crystal  space group  functional  volume per atom [Å3/atom]  lab value
InTaS$_{3}$I  P-1  r2SCAN+rVV10  35  -
La$_{6}$Sn$_{3}$Br$_{2}$Cl$_{4}$  P3m1  r2SCAN+rVV10  32  -
Cs2KCd3P3  P63/mcm  DFT (r2SCAN)  31  -
Ba$_{2}$CaGe$_{2}$O$_{7}$  P-42$_{1}$m  r2SCANh  18  -
KNi$_{4}$Se$_{2}$  Cmmm  r2SCAN+rVV10  17  -
cubic perovskite rubidium tantalate  -  hybrid DFT (HSE06)  13  RbTaO3 (C2/m): volume 16.53 Å³/atom (diffraction)
Be4AlS5  I-4  DFT (r2SCAN)  15  -
Co$_{2}$O$_{2}$(SO$_{4}$)·3H$_{2}$O  P-1  r2SCAN+rVV10  9  -
Co2FeS4  Fd-3m  DFT-PBE  15  -
PaON  F-43m  DFT (r2SCAN)  13  -
Cs$_{2}$CuMnS$_{4}$  I-4  DFT-PBE  28  -
AgGaS2  P-4m2  hybrid DFT (HSE06)  22  AgGaS2 (I-42d): volume 21.30 Å³/atom (diffraction)
Rb3GdI6  P21/c  DFT-PBE  51  -
AgCuS$_{2}$  I-42d  r2SCAN+rVV10  19  -
Sr$_{6}$YCu$_{3}$  P-3m1  DFT (r2SCAN)  40  -
Tl-2201 (Tl-2201)  I4/mmm  DFT (r2SCAN)  16  Tl2Ba2CuO6 (Cmce): volume 15.87 Å³/atom (diffraction)
Mg$_{2}$FeRuO$_{6}$  R3  r2SCAN+U  10  -
ScPdAl  P63/mmc  DFT (r2SCAN)  17  -
Sc$_{3}$Ni$_{2}$Si  Cmcm  DFT (r2SCAN)  17  -
Li$_{2}$CrF$_{4}$  Immm  r2SCAN+U  12  -
MoBO4  No. 141  DFT (r2SCAN)  9  -
VTcI6  P21/m  r2SCAN+rVV10  35  -
Cs2CdBr4  P21/m  r2SCAN+rVV10  39  Cs2CdBr4 (Pnma): volume 40.60 Å³/atom (diffraction)
Rb$_{2}$AgInF$_{6}$  C2/c  DFT (r2SCAN)  19  -
Ba$_{3}$Sr$_{2}$Fe$_{3}$O$_{10}$(O$_{2}$)  P4/mmm  r2SCAN+U  13  -
RbLuF$_{4}$  Cmcm  hybrid DFT (HSE06)  20  -
CoWO2F4  No. 5  DFT-PBE  16  -
MgBe$_{2}$F$_{6}$  I-42m  DFT-PBE  22  -
ScZrNi  P4/mbm  DFT-PBE  19  -
ZnMnO$_{3}$  R3c  DFT-PBE  10  -
CoF$_{4}$ (cobalt tetrafluoride)  P2$_{1}$/c  PBE+U  15  -
KGdTe$_{2}$  R-3m  DFT-PBE  37  volume 35.66 Å³/atom (diffraction)